DFT results

## ordered LaI1.5Cl1.5 (#174)
DFT-r2SCAN results
mean atomic volume: 32.6 A^3/atom

## lithium molybdenum oxide (Li5MoO5) (#12)
DFT-r2SCAN results
calculated VBM–CBM gap: 0.59 eV

## lanthanum aluminum oxide (La3AlO) (#221)
phonons alone in r²SCAN, at 300 K results
electron mean free path λ (300 K): 7.9 nm
phonon-limited electrical resistivity at room temperature: 24.58 μΩ·cm

## Ca5CdO6 (C2/m)
DFT-r2SCAN results
B0: 121 GPa

## copper beryllium gallium telluride (CuBe2GaTe4) (#121)
r²SCANh results
net spin moment: 0.00 μB/atom

## lead zirconium oxide (PbZrO4) (#13), (110) slab
DFT-r2SCAN results
surface energy: 1.16 J/m^2

## palladium silver sulfide (PdAg2S) (#63), (310) slab
r²SCAN+rVV10 results
surface energy: 0.96 J/m^2

## strontium gold nitride (Sr2AuN) (#63)
DFT-r2SCAN results
mean atomic volume: 23.5 A^3/atom
experimental value: volume 23.61 Å³/atom (diffraction)

## β-AlNaO2
DFT-r2SCAN results
density: 2.78 g/cc
E_hull (compound itself excluded from the hull): -107 meV atom⁻¹
cohesive energy: 5.41 eV per atom
experimental value: density 2.74 g/cm³ (β)

## yttrium aluminum nitride (Y3AlN) (#221), (110) slab
DFT-r2SCAN results
surface energy: 1.47 J/m^2

## Cu2HgS2SiTe2 (#5), temperature: 300, mass of: Hg, mass: 65.4
Boltzmann equation in r²SCAN, with Hg's mass set to 65.4 results
average lattice thermal conductivity at room temperature (BTE, r2SCAN) with the atomic mass of one element changed: 2.28 W/m-K
largest eigenvalue of κ_lat (r2SCAN, phonon BTE, T = 300 K, one element's mass altered): 2.48 W/m-K
smallest principal component of the lattice thermal conductivity tensor at room temperature from the Boltzmann transport equation with r²SCAN and a modified mass for one element: 1.91 W/m-K
κ_lat anisotropy ratio (max/min) at room temperature from the r2SCAN phonon BTE with mass substitution on a single element: 1.30
isotopically pure average lattice thermal conductivity at room temperature (r2SCAN, BTE, one element's mass changed): 2.29 W/m-K
average phonon linewidth-to-frequency ratio at room temperature from the r2SCAN Boltzmann transport equation with the mass of one element modified: 3.59 %

## MgMo2O4 (Fd-3m)
r²SCAN+U results
remark: without scattering by spins
lattice thermal conductivity along the a axis at room temperature from the Boltzmann transport equation with r2SCAN+U: 30.16 W/m-K
b-axis κL at room temperature from the phonon BTE with r2SCAN+U: 30.16 W/m-K
phonon thermal conductivity in the c direction at room temperature from the BTE with r2SCAN+U force constants: 30.16 W/m-K
maximum directional κL at room temperature from the r2SCAN+U phonon Boltzmann transport equation: 30.16 W/m-K
orientation-averaged κph at room temperature with all elements monoisotopic (Boltzmann transport, r2SCAN with a Hubbard U correction): 32.59 W/m-K

## thallium lead telluride (Tl4PbTe3) (#140)
r²SCANh results
net spin moment: 0.00 μB/atom

## Al3O7P (#160)
DFT-HSE06 results
net spin moment: 0.00 μB/atom

## PdAuPb4 intermetallic (#97), pair: Au Pd
a learned potential, in random cells that it relaxed and DFT didn't results
ordering energy ΔE_ord from a machine-learned interatomic potential, in cells optimised with that potential and not with DFT: -2 meV atom⁻¹

## barium zinc oxide (BaZnO2) (#152)
AMSET (on r²SCAN's bands) results
μn (photodiode): 47.5 cm2/V·s
μh (photodiode): 2.6 cm2/V·s

## Ga2SiS (I-42d)
DD-r²SCANH with spin-orbit coupling results
DD-r2SCANH minimum direct gap minus fundamental gap: 0.22 eV

## AcAg4Tl intermetallic (#216)
DFT-r2SCAN results
net spin moment: 0.00 μB/atom

## Ba4I3S (#166)
DFT-r2SCAN results
elastic shear modulus: 14 GPa
E-modulus: 37 GPa

## BeZnSn2Sb4 (I-4)
DFT-r2SCAN results
max. principal κL (300 K, BTE, r2SCAN): 14.73 W/m-K

## AgMg2AlTe4 (I-42m)
r²SCAN+rVV10 with independent particles and HSE06's gap, at 589 nm results
optical birefringence at λ = 589 nm (provided ħω is below the direct bandgap): 0.047
refractive index at 589 nm (for photon energies below the direct gap): 2.67

## HfCuSn intermetallic (#186)
Ziman's formula (on r²SCAN's electron-phonon coupling, with PBEsol's spin-orbit correction) results
relative increase in electron-phonon resistivity with temperature at room temperature in r²SCAN (spin-orbit correction included, if any): 0.349 % per K

## GdO8P2Tb (#119)
DFT-HSE06 results
remark: 4f moments left out; the magnetic order is undecided
highest magnetic moment on any atom: 6.89 μB
spontaneous magnetization: 0.55 T
FM stabilisation energy against the most favourable competing order: 0.0 meV per magnetic atom

## magnesium platinum silicide (Mg2PtSi) (#194)
DFT-r2SCAN results
net spin moment: 0.00 μB/atom

## Ti4WIr3 intermetallic (#139), (104) slab
DFT-r2SCAN results
surface energy: 2.74 J/m^2

## cadmium chromium oxide (Cd3CrO6) (#2)
r²SCAN+rVV10 results
mean atomic volume: 13.2 A^3/atom

## KAuCd2 intermetallic (#160)
vdW-DF3-opt2 results
formation enthalpy: -0.18 eV per atom

## CaCuSn intermetallic (#44)
DFT-r2SCAN results
net spin moment: 0.00 μB/atom

## Ge2O6Ti (#136)
DFT-r2SCAN results
elastic shear modulus: 137 GPa
E-modulus: 347 GPa

## cesium oxide (CsO3) (#14), (11-2) slab
DFT-r2SCAN results
remark: may be polar
surface energy: 0.17 J/m^2

## Ga2Si2O7 (P21/c)
Boltzmann equation in r²SCAN results
off-diagonal share of the lattice thermal conductivity at room temperature from r2SCAN Boltzmann transport: 3.65 %
anisotropy factor κ_lat(max)/κ_lat(min) at room temperature from the BTE with the r2SCAN meta-GGA: 1.32
300 K lattice thermal conductivity (LTC) in the lowest-κ direction from r2SCAN Boltzmann transport calculations: 8.71 W/m-K
mean relative phonon linewidth at room temperature (BTE, r2SCAN): 1.48 %
directionally averaged lattice thermal conductivity κL at room temperature from the r2SCAN phonon BTE: 10.25 W/m-K
r2SCAN orientationally averaged lattice thermal conductivity κ_lat for 20 nm grains at room temperature: 3.32 W/m-K

## potassium copper zirconium selenide (KCuZrSe3) (#63)
DFT-r2SCAN results
B0: 37 GPa